Simulation summary

BiOF (space group F-43m); HSE06 hybrid DFT; calculated bandgap energy 3.64 eV; vs observed: BiOF (P4/nmm): band gap = 3.64 eV (optical gap)
HgSnF8 (space group No. 12); optB86b-vdW; average volume per atom 17.0 Å3/atom
Mg2MnPBr3 (space group P3m1); r2SCAN meta-GGA; average volume per atom 24.5 Å3/atom
GdSBr (space group No. 14); r2SCAN+D3; ρ 5.68 g cm⁻³; ΔE vs. competing phases -9 meV atom⁻¹; vs observed: density = 5.62 g/cm³ (monoclinic, X-ray density)
CsNiCrCl6 (space group No. 216); DFT (PBE); max. atomic moment 2.83 μB; volume magnetization μ_0M 0.25 T; energy advantage of parallel spin alignment over the best alternative arrangement 39 meV per magnetic atom
Sr2CoO3Cl (space group No. 107); r2SCAN+U; max. atomic moment 2.71 μB; volume magnetization μ_0M 0.00 T; energy advantage of parallel spin alignment over the best alternative arrangement -222 meV per magnetic atom; vs observed: Sr2CoO3Cl (P4/nmm): ordered moment = 2.82 μB (for Co, 3 K, neutron powder diffraction)
Li2SrP4O12 (space group No. 5); HSE06 hybrid DFT; calculated direct gap E_g^dir 7.42 eV; ΔE vs. competing phases 42 meV atom⁻¹
TaIBr4 (space group No. 12); HSE06 hybrid DFT; calculated direct gap E_g^dir 2.48 eV
barium diselenide (BaSe2) (space group No. 15); r2SCAN meta-GGA; magnetic moment per atom 0.00 μB/atom
chalcopyrite CuBS2; HSE06 hybrid DFT; magnetic moment per atom 0.00 μB/atom
Na2CuNiO4 (space group No. 2); r2SCAN+U; E_form -1.27 eV per atom
iron monoaluminide (FeAl) (space group No. 139); r2SCAN meta-GGA; ρ 5.35 g cm⁻³; atomization energy per atom 4.30 eV per atom; D(E_F) 0.35 per eV per atom; vs observed: FeAl (Pm-3m): density = 5.56 g/cm³